DFT results

Crystal  Symmetry  Functional  V/N [Å³/atom]  experiment
ZrSnSe$_{4}$ (zirconium tin selenide)  P$\bar{1}$  HSE06+D3(BJ)  24.5  -
Ag$_{2}$GaSn intermetallic  P4/mmm  r2SCAN+SOC  19.4  -
S  Cmcm  SCAN+rVV10  23.6  S (Fddd): volume = 26.15 Å³/atom (293 K, diffraction)
ZrTi$_{2}$Ru intermetallic  P4/mmm  r2SCAN+rVV10  17.0  -